alpha-Cs2CdI4: theory against experiment

Volume
- lab: 48.51 Å³/atom (diffraction)
- lab: 48.66 Å³/atom (295 K, diffraction)
- calculated, PET-MAD-S 1.6+D3(BJ) (machine-learned potential): 47.52 Å³/atom
- calculated, r2SCAN+rVV10: 47.39 Å³/atom
- calculated, DFT (r2SCAN): 50.61 Å³/atom
- calculated, DFT (PBEsol): 47.53 Å³/atom